Experiment gives HoAu (Pm-3m) a volume of 22.20 Å³/atom (diffraction). r2SCAN meta-GGA gives HoAu in Cmcm an average volume per atom of 23 Å3/atom.
In experiments on Bi1 Li5 O5 (Cm), the volume is 10.52 Å³/atom (diffraction). r²SCANh gives Bi1 Li5 O5 in C2/m an average volume per atom of 10 Å3/atom.
r²SCAN+rVV10 predicts that Br1 Fe2 Th1 in P-3m1 has an average volume per atom of 23 Å3/atom.
r2SCAN meta-GGA predicts that Gd1 P4 Sn5 in R-3m has an average volume per atom of 24 Å3/atom.
r2SCAN meta-GGA gives Ca1 F11 Li1 Zr2 in C2/m an average volume per atom of 14 Å3/atom.
r2SCAN meta-GGA gives F8 K2 Np1 in I4/mmm an average volume per atom of 19 Å3/atom.
r2SCAN meta-GGA gives Be6 Hf2 Ni21 in Fm-3m an average volume per atom of 10 Å3/atom.
r2SCAN meta-GGA gives Cs4 O4 Th1 in I4/mmm an average volume per atom of 23 Å3/atom.
r²SCAN+rVV10 gives Be1 C6 Fr2 N6 Os1 in Fm-3m an average volume per atom of 16 Å3/atom.
r2SCAN meta-GGA predicts that C1 Si3 Ti5 in P63/mcm has an average volume per atom of 14 Å3/atom.
HSE06 hybrid DFT predicts that Pb2MgF6 in Aea2 has an average volume per atom of 14 Å3/atom.
r2SCAN meta-GGA predicts that Mn2 Pd9 Ru1 in P-3m1 has an average volume per atom of 15 Å3/atom.